Formula & Space group & System & Functional & Remark & Result & expt. \\
\hline
rhombohedral ScAl$_2$GaO$_6$ & R3, #146 & - & r2SCAN & - & lattice constant a 4.953 Å; unit-cell parameter c 13.52 Å; mass per unit volume 4.591 g/cc; mean nearest-neighbour (NN) spacing 1.898 Å; min. Al–1NN distance 1.858 Å; maximum first-shell Al–neighbour separation r$_{max}$ 1.983 Å & - \\
MnP-type nickel monosilicide & Pnma, #62 & - & PBEsol & - & lattice constant a 5.132 Å; lattice parameter b 3.326 Å; unit-cell parameter c 5.537 Å; mass per unit volume 6.098 g/cc; mean nearest-neighbour (NN) spacing 2.265 Å; shortest Ni nearest-neighbor distance 2.265 Å & a = 5.15, b = 3.35, c = 5.6 Å (powder, X-ray diffraction, on the paper's own axes), density = 5.86 g/cm³ (B31 (MnP type)) \\
orthorhombic In$_3$Ga$_2$P$_3$As$_2$ & Imm2, #44 & +1% biaxial strain parallel to (001) & PBEsol & - & lattice constant a 4.119 Å; lattice parameter b 4.130 Å; unit-cell parameter c 28.75 Å; mass per unit volume 4.934 g/cc; mean nearest-neighbour (NN) spacing 2.484 Å; min. In–1NN distance 2.542 Å & - \\
orthorhombic InAlO$_3$ & Imma, #74 & -1% biaxial strain parallel to (010) & PBE & - & lattice constant a 5.255 Å; lattice parameter b 7.664 Å; unit-cell parameter c 5.058 Å; mass per unit volume 6.188 g/cc; mean nearest-neighbour (NN) spacing 1.950 Å; min. O–1NN distance 1.892 Å & - \\
half-Heusler MgAuSn & - & - & PBEsol & - & lattice constant a 6.419 Å; mass per unit volume 8.538 g/cc; mean nearest-neighbour (NN) spacing 2.780 Å; min. Sn–1NN distance 2.780 Å; maximum first-shell Sn–neighbour separation r$_{max}$ 2.780 Å & a = 6.41 Å (diffraction) \\
trigonal MnAl$_2$O$_4$F & P3$_2$, #145 & - & PBE+U & - & lattice constant a 7.329 Å; unit-cell parameter c 7.049 Å & - \\
CaBiI & Fmmm & at 4 GPa & PBE & - & lattice constant a 6.741 Å; lattice parameter b 9.525 Å; unit-cell parameter c 11.51 Å; mass per unit volume 6.760 g/cc; mean nearest-neighbour (NN) spacing 3.095 Å; min. Bi–1NN distance 3.103 Å & - \\
orthorhombic TiSn$_3$O$_8$ & Immm, #71 & -1.5% uniaxial strain parallel to [100] & PBE & - & lattice constant a 6.259 Å; lattice parameter b 6.793 Å; unit-cell parameter c 6.805 Å; mass per unit volume 6.107 g/cc; mean nearest-neighbour (NN) spacing 2.019 Å; min. Ti–1NN distance 1.970 Å & - \\
monoclinic Fe$_2$CoNi & Cm, #8 & at 10 gigapascals & PBE & - & lattice constant a 8.248 Å; lattice parameter b 2.466 Å; unit-cell parameter c 4.312 Å; mass per unit volume 8.804 g/cc; mean nearest-neighbour (NN) spacing 2.445 Å; min. Ni–1NN distance 2.456 Å & - \\
hexagonal Pd$_6$GeSi$_2$ & P$\bar{6}$, #174 & +3% biaxial strain parallel to (0001) & PBE & - & lattice constant a 6.822 Å; unit-cell parameter c 3.323 Å; mass per unit volume 9.511 g/cc; mean nearest-neighbour (NN) spacing 2.500 Å; min. Pd–1NN distance 2.449 Å; maximum first-shell Pd–neighbour separation r$_{max}$ 2.947 Å & - \\
cubic NbFeSb (niobium iron antimonide) & F$\bar{4}$3m, #216 & - & r2SCAN & - & lattice constant a 5.923 Å; mass per unit volume 8.647 g/cc; mean nearest-neighbour (NN) spacing 2.565 Å & a = 5.95 Å (half-Heusler) \\
monoclinic Y$_2$HfTiO$_7$ & Cm, #8 & -1% biaxial strain parallel to (010) & PBE & - & lattice constant a 6.753 Å; lattice parameter b 9.647 Å; unit-cell parameter c 5.393 Å; mass per unit volume 4.965 g/cc; mean nearest-neighbour (NN) spacing 1.954 Å; min. Ti–1NN distance 1.795 Å & - \\
NiAs-type MoN & P63/mmc & -0.75% biaxial strain in the (11-20) plane & PBE & - & lattice constant a 2.850 Å; unit-cell parameter c 5.643 Å; mass per unit volume 9.142 g/cc; mean nearest-neighbour (NN) spacing 2.170 Å; min. Mo–1NN distance 2.170 Å; maximum first-shell Mo–neighbour separation r$_{max}$ 2.172 Å & unstrained MoN (hexagonal): density = 9.2 g/cm³ (298 K) \\
SrNiOTe & Cmcm & at 4 GPa & PBEsol & - & lattice constant a 4.324 Å; lattice parameter b 18.53 Å; unit-cell parameter c 3.836 Å; mass per unit volume 6.268 g/cc; mean nearest-neighbour (NN) spacing 2.196 Å; min. Sr–1NN distance 2.507 Å & - \\
tetragonal Sr$_2$HfZrO$_6$ & P4/mmm, #123 & at 2 gigapascals & PBEsol & - & lattice constant a 4.099 Å; unit-cell parameter c 8.200 Å; mass per unit volume 6.521 g/cc; mean nearest-neighbour (NN) spacing 2.214 Å; min. Zr–1NN distance 2.049 Å; maximum first-shell Zr–neighbour separation r$_{max}$ 2.063 Å & - \\
tetragonal GdCo$_9$Ge$_4$ & I4/mcm, #140 & - & PBE+U & - & lattice constant a 7.864 Å; unit-cell parameter c 11.80 Å & - \\
PdAu & R-3m & +2.25% biaxial strain in the (0001) plane & PBEsol & - & lattice constant a 2.881 Å; unit-cell parameter c 13.43 Å; mass per unit volume 15.66 g/cc; mean nearest-neighbour (NN) spacing 2.788 Å; min. Au–1NN distance 2.788 Å; maximum first-shell Au–neighbour separation r$_{max}$ 2.881 Å & - \\
PbTeO3 & P21/m & -1% uniaxial strain along [010] & r2SCAN & - & lattice constant a 4.428 Å; lattice parameter b 5.594 Å; unit-cell parameter c 7.135 Å; mass per unit volume 7.214 g/cc; mean nearest-neighbour (NN) spacing 2.000 Å; min. Pb–1NN distance 2.484 Å & unstrained PbTeO3 (matthiasweilite, triclinic, P-1): density = 7.314 g/cm³ (X-ray density) \\
Zn5SSe3Te & Imm2 & +0.8% biaxial strain in the (001) plane & PBE & - & lattice constant a 4.117 Å; lattice parameter b 4.118 Å; unit-cell parameter c 28.46 Å; mass per unit volume 4.979 g/cc; mean nearest-neighbour (NN) spacing 2.483 Å; min. Se–1NN distance 2.491 Å & - \\
tetragonal Sr$_2$Mn$_6$Si$_5$ & I4/mmm, #139 & - & PBE & - & lattice constant a 4.004 Å; unit-cell parameter c 27.39 Å & - \\
orthorhombic Rb$_2$PbO$_3$ & Cmc2$_1$, #36 & -2% biaxial strain parallel to (001) & PBE & - & lattice constant a 10.93 Å; lattice parameter b 7.317 Å; unit-cell parameter c 6.192 Å; mass per unit volume 5.714 g/cc; mean nearest-neighbour (NN) spacing 2.348 Å; min. O–1NN distance 2.046 Å & Rb2PbO3 (Cmc21): a = 10.84, b = 7.49, c = 6.01 Å (on the paper's own axes); unstrained Rb2PbO3 (Pnma): density = 5.84 g/cm³ (single crystal, X-ray density, X-ray diffraction) \\
tetragonal RuFe$_2$Pd & P4/mmm, #123 & at 4 gigapascals & PBEsol & doubtful & lattice constant a 2.996 Å; unit-cell parameter c 5.663 Å; mass per unit volume 10.43 g/cc; mean nearest-neighbour (NN) spacing 2.536 Å; min. Pd–1NN distance 2.574 Å; maximum first-shell Pd–neighbour separation r$_{max}$ 2.996 Å & - \\
monoclinic ZrTiV$_2$N$_4$ & P2/m, #10 & +1.2% biaxial strain parallel to (001) & r2SCAN & doubtful & lattice constant a 5.241 Å; lattice parameter b 3.076 Å; unit-cell parameter c 5.225 Å; mass per unit volume 6.235 g/cc; mean nearest-neighbour (NN) spacing 2.115 Å; min. Zr–1NN distance 2.205 Å & - \\
orthorhombic NaLiTa$_2$O$_6$ & Cmmm, #65 & - & r2SCAN & - & lattice constant a 7.661 Å; lattice parameter b 7.699 Å; unit-cell parameter c 3.943 Å; mass per unit volume 6.965 g/cc; mean nearest-neighbour (NN) spacing 2.068 Å & - \\
rhombohedral Mn$_2$SSe & R$\bar{3}$m, #166 & +3% biaxial strain parallel to (0001) & PBEsol & - & lattice constant a 3.768 Å; unit-cell parameter c 17.20 Å; mass per unit volume 5.202 g/cc; mean nearest-neighbour (NN) spacing 2.569 Å; min. Mn–1NN distance 2.529 Å; maximum first-shell Mn–neighbour separation r$_{max}$ 2.687 Å & - \\
monoclinic NbMo$_2$CrN$_4$ & P2/m, #10 & +1.5% uniaxial strain parallel to [100] & PBEsol & - & lattice constant a 4.943 Å; lattice parameter b 2.815 Å; unit-cell parameter c 5.538 Å; mass per unit volume 8.465 g/cc; mean nearest-neighbour (NN) spacing 2.118 Å; min. Mo–1NN distance 2.128 Å & - \\
trigonal CrMoN$_2$ & P$\bar{3}$m1, #164 & +1.5% uniaxial strain parallel to [1$\bar{1}$00] & PBEsol & - & lattice constant a 2.794 Å; unit-cell parameter c 5.338 Å; mass per unit volume 8.172 g/cc; mean nearest-neighbour (NN) spacing 2.055 Å; min. N–1NN distance 2.023 Å; maximum first-shell N–neighbour separation r$_{max}$ 2.155 Å & - \\
wurtzite-derived zinc silicon nitride & - & +1% biaxial strain parallel to (010) & PBE & - & lattice constant a 5.336 Å; lattice parameter b 6.269 Å; unit-cell parameter c 5.123 Å; mass per unit volume 4.708 g/cc; mean nearest-neighbour (NN) spacing 1.833 Å; min. N–1NN distance 1.753 Å & ZnSiN2 (Pna21): a = 5.246, b = 6.28, c = 5.022 Å (powder XRD, on the paper's own axes) \\
monoclinic Zn$_2$GaAl$_3$O$_8$ & Cm, #8 & - & PBEsol & - & lattice constant a 17.13 Å; lattice parameter b 3.091 Å; unit-cell parameter c 5.352 Å; mass per unit volume 4.825 g/cc; mean nearest-neighbour (NN) spacing 1.903 Å; conventional-cell β 95.98 degrees & - \\
tetragonal Hf$_2$Ni$_2$Sn & P4/mbm, #127 & - & PBE & - & lattice constant a 7.075 Å; unit-cell parameter c 3.396 Å; mass per unit volume 11.59 g/cc; mean nearest-neighbour (NN) spacing 2.640 Å & - \\
monoclinic In$_2$GeHfO$_7$ & Cm, #8 & -3% biaxial strain parallel to (001) & PBEsol & - & lattice constant a 6.480 Å; lattice parameter b 8.642 Å; unit-cell parameter c 5.423 Å; mass per unit volume 6.569 g/cc; mean nearest-neighbour (NN) spacing 1.881 Å; min. Ge–1NN distance 1.717 Å & - \\
hexagonal InGaS$_2$ & P6$_3$mc, #186 & +1.5% biaxial strain parallel to (0001) & r2SCAN+D3(BJ) & - & lattice constant a 3.767 Å; unit-cell parameter c 15.83 Å; mass per unit volume 4.245 g/cc; mean nearest-neighbour (NN) spacing 2.442 Å; min. S–1NN distance 2.386 Å; maximum first-shell S–neighbour separation r$_{max}$ 2.498 Å & - \\